Calculated properties

[r2SCAN+U] TaVO4 (I41md, No. 109): energy of formation = -3.0 eV/atom
[r2SCAN+rVV10] SrBi2 (P21/m), (001) surface: surface energy = 0.6 J/m2
[r2SCAN] BaCdBi2 (I4/mmm): net moment = 0.0 μB/atom
[r2SCAN] MgFe6Ge6(10-11) surface (P6/mmm, No. 191): work function = 4.2 eV
[r2SCAN+rVV10] La3HgO (Imma, No. 74): elongation of the equilibrium shape = 1.04, flatness of the equilibrium shape = 1.01, share of the equilibrium shape on its main form of face = 17 %, mean surface energy of the equilibrium shape = 1.101 J/m², formation energy of a 5 nm particle = -1.306 eV per atom, sphericity of the equilibrium shape = 0.96
[a hydrogen-like model (on r2SCAN's band mass)] CuHg2AlSe4 (I-4), interstitial Be (remark: a hydrogen-like estimate): defect's donor level, below the conduction-band bottom = 0.00 eV, defect's deepest level, from the nearer band edge = 0.01 eV
[r2SCAN] FeB-type HfSi (Pnma): volume = 17 Å³/atom; vs expt.: volume = 16.97 Å³/atom (diffraction)
[r2SCAN+rVV10] BaCu2Se3 (P21/m, No. 11): shear modulus = 21 GPa, Young's modulus = 54 GPa
[r2SCAN+rVV10] Pb2ZrS4 (Pbam): volume = 25 Å³/atom
[HSE06] SrMg2N2 (P-3m1, No. 164): calculated least direct gap = 2.93 eV, calculated band gap with spin-orbit coupling = 2.92 eV
[r2SCAN] Tl5PbBi2 (Pbam): volume = 31 Å³/atom
[r2SCAN] VTc(100) surface (Pm-3m, No. 221): surface energy = 3.6 J/m2
[r2SCAN] K2NaFeO3 (C2/m): energy of formation = -1.6 eV/atom
[a search for surface states (r2SCAN+rVV10)] MgGa2SiN4 (I-42m, No. 121) (remark: may differ on a face or cut of like energy): calculated semilocal surface band gap = 2.53 eV
[r2SCAN+rVV10] Y6Cu2Ag(30-32) surface (P-62m, No. 189) (remark: perhaps lowered by a distortion): surface energy = 1.3 J/m2
[r2SCAN] Tm3S2(01-15) surface (R-3m, No. 166) (remark: on (01−15), next to Tm): barrier to splitting adsorbed NH3 in r2SCAN = 0.81 eV, energy of NH3's fragments side by side in r2SCAN = -2.81 eV
[r2SCAN+rVV10] Ca2Zn3Ga5 (Ibam, No. 72): shear modulus = 39 GPa, Young's modulus = 99 GPa
[HSE06] hexagonal Ga2S3: calculated band gap = 2.9 eV; vs expt.: Ga2S3 (α, monoclinic, Cc): optical gap = 3.44 eV
[HSE06] Ba2YTaO6 (I4/m): calculated band gap = 5.1 eV; vs expt.: Ba2YTaO6 (Fm-3m): band gap = 4.6 eV (powder, diffuse reflectance)
[r2SCAN] InF3 (C2/m, No. 12): shear modulus = 12 GPa, Young's modulus = 31 GPa
[HSE06] Zn7Ni8CrO16 (C2/m, No. 12): calculated band gap = 1.3 eV
[r2SCAN] NiGaGe(331) surface (F-43m, No. 216), no spin: surface energy = 1.2 J/m2
[r2SCAN+rVV10] In32CP31 (P-43m, No. 215): shear modulus = 31 GPa, Young's modulus = 81 GPa
[r2SCAN+rVV10] RaGaAlSe4 (P4/nbm, No. 125): density = 5.07 g/cm³, energy above competing phases = 6 meV/atom, cohesive energy = 4.11 eV/atom
[r2SCAN+rVV10] BaZnGa (P-6m2, No. 187): shear modulus = 14 GPa, Young's modulus = 38 GPa
[r2SCAN] Zr2Ni3Si(20-21) surface (P63/mmc, No. 194), no spin: surface energy = 2.2 J/m2
[r2SCAN] ScCu6Si2(112) surface (P4/mmm, No. 123): surface energy = 1.5 J/m2
[HSEsol] SrPbCl2F2 (P4mm, No. 99): calculated band gap = 5.1 eV
[r2SCAN] Ta3NbW (C2/m, No. 12): shear modulus = 63 GPa, Young's modulus = 173 GPa
[r2SCAN0] PbZr15O32 (P1, No. 1): density = 6.46 g/cm³, energy above competing phases = 19 meV/atom
[r2SCAN+U+rVV10] MnSn2I6 (P-31m, No. 162): energy of formation = -0.6 eV/atom
[r2SCAN] Y2Zn2Te(01-12) surface (R-3m, No. 166): surface energy = 1.0 J/m2